Simulation summary

With r2SCAN+D3(BJ), we obtain for C2N2S [Pbca] (+3% biaxial strain in the (100) plane) a mean atomic volume of 17.6 Å^3/atom. Experimentally, unstrained C2N2S (Pbca) has a volume of 18.88 Å³/atom (diffraction).

Calculations on MgNi7 [Fm-3m] (-1% (001) biaxial strain) with PBEsol yield a mean atomic volume of 10.8 Å^3/atom.

Calculations on ordered MgSiSb0.5P0.5As [C2] with PET-OMAD-S (machine-learned potential) yield a formation energy of -0.24 eV atom⁻¹.

With HSE03, we obtain for Ta2Sc2BC2 [P1] a calculated energy band gap of 0.00 eV.

Calculations on InS (indium(II) sulfide) [Pnnm] (-1.5% [100] uniaxial strain) with HSE06 yield a mean atomic volume of 25.2 Å^3/atom. Experiment gives unstrained InS (Pnnm) a volume of 23.29 Å³/atom (diffraction).

With HSE06+BSE, we obtain for Rb2Ag2HfSe4 [C222] a spectral reflectance at 589 nm of 18.78 % and an index of refraction at 589 nm of 2.530.

With r²SCAN, we obtain for Al2In3N2As3 [R3m] a unit-cell parameter a of 3.872 Å, a c-axis length of 47.70 Å, a density of 5.237 g/cm3, a ⟨dNN⟩ of 2.255 Å, a shortest bond length from In to its first coordination sphere of 2.157 Å and a maximum first-shell In–neighbour separation r_max of 2.590 Å.

With r²SCAN, we obtain for ordered YAuSi0.25Ge0.75 [Cm] (+2.4% (010) biaxial strain) a mean atomic volume of 21.4 Å^3/atom.

Calculations on ordered CdSe0.25Te0.25S0.5 [Amm2] with LDA yield a mean atomic volume of 27.3 Å^3/atom.

Calculations on AlGa3N3P [R3m] with HSE12 yield a calculated energy band gap of 1.21 eV.

With r2SCAN+D3(BJ), we obtain for C12H16Cl4N2O6Pt [P-1] (at 4 GPa) a mean atomic volume of 9.3 Å^3/atom. Measurements on C12H16Cl4N2O6Pt (P-1) at ambient pressure find a volume of 11.36 Å³/atom (173 K, diffraction).

With PET-OMat-S (machine-learned potential), we obtain for SrPb2SnTe4 [P4/mmm] a mean atomic volume of 35.6 Å^3/atom.

Calculations on C26H12Se8 [P-1] with r2SCAN+D3(BJ) yield a formation energy of 0.18 eV atom⁻¹.

With SevenNet-l3i5 (machine-learned potential), we obtain for Sr3IrC3P2N [Pm] (remark: without LO-TO splitting) a highest optical phonon frequency at Γ of 1665 cm⁻¹.

With optB88-vdW, we obtain for SnCd3O [Pm-3m] (keeping the Ca3SnO lattice) a DOS within ~0.2 eV of EF of 0.477 states/eV per atom, an elastic tensor component C11 of 47.21 GPa, an elastic tensor component C12 of 45.98 GPa and an elastic tensor component C44 of -6.91 GPa.

With MACE-MPA-0 (machine-learned potential), we obtain for Ir5MoV4 [P4/mmm] an elastic tensor component C44 of 123.3 GPa, a Poisson's ratio (Voigt–Reuss–Hill average) of 0.296, a longitudinal acoustic velocity (polycrystalline average) of 5.427 km s⁻¹, an isotropic aggregate VS of 2.922 km s⁻¹ and a Debye temperature from elastic wave velocities of 402.6 K.

With r²SCAN, we obtain for ordered In0.5Ga0.5As0.5Sb0.5 [P3m1] a DOS within ~0.2 eV of EF of 0.081 states/eV per atom.

Calculations on Ag3ZnCu2La6 [I4mm] with PBEsol yield a density of 7.447 g/cm3, a ⟨dNN⟩ of 3.163 Å, a unit-cell parameter a of 5.195 Å, a c-axis length of 22.30 Å and an average distance from the La site to the atoms in its nearest-neighbour shell of 3.351 Å.

With r²SCAN, we obtain for Cr2Nb2TaN5 [Imm2] (at 15 GPa) a mean atomic volume of 9.6 Å^3/atom.

Calculations on MnHf3Sc3TeSe [P-6] (spin-paired calculation) with r²SCAN (remark: doubtful: it includes the strain energy of another functional's geometry) yield an energy referenced to the solution from a ferromagnetic initial guess of 232.9 meV per Mn atom.

Calculations on HgCdMg4Te6 [P1] with HSE06 yield a formation energy of -0.83 eV atom⁻¹.

With HSE06, we obtain for CaTeSe2 [P4mm] (keeping the BaTeSe2 lattice) a calculated energy band gap of 0.00 eV.

With r²SCAN, we obtain for InRh2Mn [P4/mmm] (+2% (001) biaxial strain) a lowest ω_opt(Γ) (< 0 if imaginary) of 133.8 cm⁻¹.

With r²SCAN, we obtain for Ru4CuAgPtNi [Pmm2] a formation energy of 0.40 eV atom⁻¹.

With HSE06, we obtain for TaCrMg2N4 [P2/m] (+1.5% [100] uniaxial strain) a maximum first-shell Mg–neighbour separation r_max of 2.229 Å and a mean transverse strain ε_trans of -0.249 %.

Calculations on Co2NiCuO4 [P2/m] with r²SCAN yield a spectral reflectance at 589 nm of 39.13 %, an index of refraction at 589 nm of 3.094 and an index of refraction at 193 nm of 1.821.

Calculations on CrLi2NaF6 [R-3] with PBEsol+SOC yield a net spin moment of 0.30 μ_B/atom.

Calculations on TlSeO2F [P21/m] (on the lattice of KSeO2F) with r²SCAN yield an electron effective mass m* of 0.82 m0.

With rVV10, we obtain for NbMnSe3 [P21/m] (keeping the MnVSe3 lattice) a DOS within ~0.2 eV of EF of 0.497 states/eV per atom and a highest spin moment of any atom of 3.025 Bohr magnetons.

Calculations on CoNbScSi2 [C2/m] with PET-OMat-S (machine-learned potential) yield a formation energy of -0.75 eV atom⁻¹.

With evGW0@r2SCAN, we obtain for MgB2GeO6 [R-3] ([1-100], [0001] shear strain component = +4.5%) a calculated smallest direct gap of 8.096 eV.

Calculations on ZrMnCoSn [F-43m] with HSE06 yield a Poisson's ratio (Voigt–Reuss–Hill average) of 0.226, a longitudinal acoustic velocity (polycrystalline average) of 6.179 km s⁻¹, an isotropic aggregate VS of 3.675 km s⁻¹ and a Debye temperature from elastic wave velocities of 491.2 K.